Calculated properties

[GGA-PBE] trigonal TaNbN (space group P3m1), -0.5% uniaxial strain along [0001]: V/N = 13.7 A^3/atom
[GGA-PBEsol] monoclinic TiTa2W2Cr (space group C2/m): computed band-gap energy = 0.00 eV
[rigid-ion Morse (force field)] rhombohedral ZrGeO4 (space group R-3m): C44 = 13.05 GPa, ν (Hill average) = 0.424, polycrystalline longitudinal sound velocity = 7.203 km s⁻¹, transverse acoustic velocity vT in polycrystalline form = 2.616 km s⁻¹, θD^el = 296.3 K
[GGA-PBE] orthorhombic SiO2 (space group Pna2_1), -0.75% uniaxial strain along [001]: longest center-to-vertex distance in the Si coordination polyhedron = 1.627 Å, average transverse strain = 0.007 %
[WC] TiF3, sheet: magnetic moment = 0.25 μB/atom
[SCAN] monoclinic GeHf2O6 (space group C2): computed direct band gap = 4.917 eV
[GGA-PBEsol] hexagonal HfZrN2 (space group P-6m2), -0.8% uniaxial strain along [1-100]: density of states within about 0.2 eV of the Fermi energy = 0.262 states/eV per atom, E_strain = 1.094 meV atom⁻¹, uniaxial stress (+ tensile, − compressive) = -3.682 GPa
[GGA-PBEsol] orthorhombic GaAl3As3Sb (space group Pmm2): V/N = 24.4 A^3/atom
[PBE+D3(BJ)] trigonal W4Se5Te3 (space group P3m1): lattice parameter along the a axis = 3.360 Å, unit cell dimension c = 26.27 Å, volumetric mass density = 9.782 g/cm^3, nearest-neighbor distance averaged over all atoms = 2.587 Å, shortest bond length from Se to its first coordination sphere = 2.542 Å, longest center-to-vertex distance in the Se coordination polyhedron = 2.553 Å
[GGA-PBE] monoclinic YGaAl2N4 (space group Cm): computed direct band gap = 2.734 eV
[revTPSS] rock-salt TiC, at 6 GPa: V/N = 9.9 A^3/atom; vs experiment: TiC (Fm-3m) at ambient pressure: volume 10.13 Å³/atom (diffraction)
[GGA-PBEsol] monoclinic SnSiO4 (space group C2/m), +1% biaxial strain in the (100) plane: lattice parameter along the a axis = 12.11 Å, b-axis length = 5.864 Å, unit cell dimension c = 8.213 Å, volumetric mass density = 2.999 g/cm^3, nearest-neighbor distance averaged over all atoms = 1.697 Å, shortest bond length from Sn to its first coordination sphere = 1.912 Å
[r2SCAN+D4] tetragonal Sb (space group P4/mmm) (remark: doubtful): density of states within about 0.4 eV of the Fermi energy = 0.526 states/eV per atom, energy relative to the Pm-3m phase = -8.10 meV atom⁻¹
[GGA-PBEsol] tetragonal SnGeO4 (space group I4_1md), +3% biaxial strain in the (001) plane, other dimensions held: nearest-neighbor distance averaged over all atoms = 1.931 Å, shortest bond length from Sn to its first coordination sphere = 2.064 Å, longest center-to-vertex distance in the Sn coordination polyhedron = 2.097 Å
[GW (G0W0 from PBE)] rutile HfO2: computed direct band gap = 5.735 eV; vs experiment: HfO2 (phase not stated): smallest direct gap 5.9 eV
[PW91] CoBrCl, ultrathin sheet, +1% biaxial strain in its plane: ionization energy = 6.20 eV